Computed values

| compound | symmetry | case | method | remark | result | expt. |
|---|---|---|---|---|---|---|
| MoReSSe3 | P3m1 | at 4 GPa | LDA | - | cell volume per atom 18 Å3/atom | - |
| TiNbAl₆ | Cmmm, No. 65 | [100] axis strained uniaxially by -1.5% | PET-OMat-S (machine-learned potential) | - | cell volume per atom 16 Å3/atom | - |
| ordered Hf₀.₅Ti₀.₅B | Pmc2₁, No. 26 | [100] axis strained uniaxially by +1% | PBEsol | - | a-axis length 3.151 Å; b lattice parameter 4.725 Å; lattice parameter c 6.266 Å; volumetric mass density 8.827 g cm⁻³; avg. NN distance rNN 2.125 Å; shortest B–neighbor distance in the first coordination shell 1.851 Å | - |
| half-Heusler TiFeTe | - | - | PBE | - | mh* (harmonic average over directions) 1.182 m0; Hill shear modulus 74.01 GPa; E_VRH 189.7 GPa; C11 271.3 GPa; C12 81.76 GPa | - |
| MgFe₃B₂ | P6₄22, No. 181 | - | PBE | - | largest single-site spin moment (m_max) 2.210 Bohr magnetons | - |
| Cu₅FBr₄ | I4/mmm, No. 139 | - | rVV10 | - | calculated band gap 0.0 eV | - |
| Pd₃Au₃Sn₂ | R-3m, No. 166 | - | PET-OMat-S (machine-learned potential) | - | C11 159.5 GPa; C12 117.3 GPa; C13 81.66 GPa; C33 99.70 GPa; C44 9.39 GPa | - |
| AgInW₂O₈ | P2/c, No. 13 | -0.8% equibiaxial strain in (001) | PBE0@PBE | - | calculated lowest direct bandgap 4.679 eV | AgInW2O8 (P2/c): band gap = 3.12 eV (nanostructure, UV-vis diffuse reflectance) |
| RuNiAl₄ | R-3m, No. 166 | - | PBEsol | - | a-axis length 4.031 Å; lattice parameter c 20.10 Å; volumetric mass density 4.716 g cm⁻³; avg. NN distance rNN 2.464 Å; shortest Ru–neighbor distance in the first coordination shell 2.493 Å; distance from ruthenium to the furthest atom in its first coordination sphere 2.548 Å | - |
| Cu2InAlO4 | P-3m1 | -1.6% biaxial strain in the (0001) plane | RPBE | doubtful | mh* (harmonic average over directions) 3.528 m0 | - |
| Sc3TaO7 | C2221 | +2% biaxial strain in the (001) plane, other dimensions held | revTPSS | - | calculated band gap 3.5 eV | - |
| Mn₂NiP₂O₈ | P2₁/c, No. 14 | - | PBE+U | - | a-axis length 4.965 Å; b lattice parameter 9.536 Å; lattice parameter c 8.291 Å; conventional unit cell angle β 126.2 ° | - |